First-principles data

r2SCAN run on Li5Mn6N6 (C222, #21) finished: V/N = 10.9 Å3/atom
PBE run on B3Co4Pr (P4/nbm, #125) finished: V/N = 11.4 Å3/atom
r2SCAN run on Al3LaPd2 (Cmcm, #63) finished: V/N = 19.0 Å3/atom; vs lab value: Al3LaPd2 (P6/mmm): volume 18.51 Å³/atom (diffraction)
r2SCAN run on Ca(ClO4)2 (P-1) finished: V/N = 14.8 Å3/atom; vs lab value: Ca(ClO4)2 (Pbca): volume 13.46 Å³/atom (295 K, diffraction)
r²SCAN+rVV10 run on Br3CGd3 (I4_132, #214) finished: V/N = 24.0 Å3/atom
r2SCAN run on BCCr3 (Cmcm, #63) finished: V/N = 9.2 Å3/atom
r2SCAN run on Fe3Ir3Ga2 (P4/nmm) finished: V/N = 13.2 Å3/atom
r²SCAN+rVV10 run on Rb3VSe4 (I-43m) finished: V/N = 33.9 Å3/atom
r²SCANh run on BiIO2Ra (Cmcm, #63) finished: V/N = 26.9 Å3/atom
HSE06 run on Na2CoO3 (Cmcm) finished: V/N = 15.9 Å3/atom
r²SCAN0 run on LiO3P (C222_1, #20) finished: V/N = 11.7 Å3/atom; vs lab value: LiO3P (P21/c): volume 11.91 Å³/atom (diffraction)
r²SCAN+rVV10 run on SrPdCl6 (C2/c) finished: V/N = 24.6 Å3/atom
r2SCAN run on Na2Ta5S12 (P31m) finished: V/N = 22.6 Å3/atom
r²SCAN+rVV10 run on La3SbSe2 (I4/mmm, #139) finished: V/N = 30.4 Å3/atom
r2SCAN run on HfIrLiPb (F-43m, #216) finished: V/N = 17.3 Å3/atom
HSEsol run on AlCsPoTe (I2_12_12_1, #24) finished: V/N = 39.9 Å3/atom
r²SCAN+D4 run on C4F6S4 (P-1, #2) finished: V/N = 16.5 Å3/atom
r2SCAN run on F7RhZn (Imma, #74) finished: V/N = 14.5 Å3/atom
PBE run on VSb (Cmcm) finished: V/N = 20.8 Å3/atom
r2SCAN run on NpO3Tl (Pm-3m, #221) finished: V/N = 16.0 Å3/atom
PBE run on TiTaGaC (P63mc) finished: V/N = 14.0 Å3/atom
r2SCAN run on BaSiB2O6 (P21/c) finished: V/N = 11.7 Å3/atom
r²SCAN+rVV10 run on Mo3Se3Cl (R-3) finished: V/N = 21.4 Å3/atom
r2SCAN run on Gd2MgTiO6 (P21/c) finished: V/N = 11.5 Å3/atom
r2SCAN run on GePd3Rh3Sn2 (P-62m, #189) finished: V/N = 16.1 Å3/atom
r²SCAN+D4 run on chalcostibite-type CuSbSe2 finished: V/N = 23.5 Å3/atom
r²SCAN0 run on KCaF3 (R3c) finished: V/N = 16.6 Å3/atom
r²SCAN+D3 run on AlCd3SbTe3 (R3m, #160) finished: V/N = 33.0 Å3/atom
r²SCAN+U run on O6Sr2WZn (C2/m, #12), treated as non-magnetic finished: V/N = 12.5 Å3/atom; vs lab value: O6Sr2WZn (Fm-3m): volume 12.59 Å³/atom (diffraction)
HSE06 run on O4RbScSn (Pm, #6) finished: V/N = 16.7 Å3/atom
r²SCAN+D4 run on PtCOCl2 (P-1) finished: V/N = 21.8 Å3/atom; vs lab value: PtCOCl2 (P42/m): volume 22.04 Å³/atom (diffraction)
r²SCAN+rVV10 run on As2Ba2Mg3Te2 (P2/m, #10) finished: V/N = 31.9 Å3/atom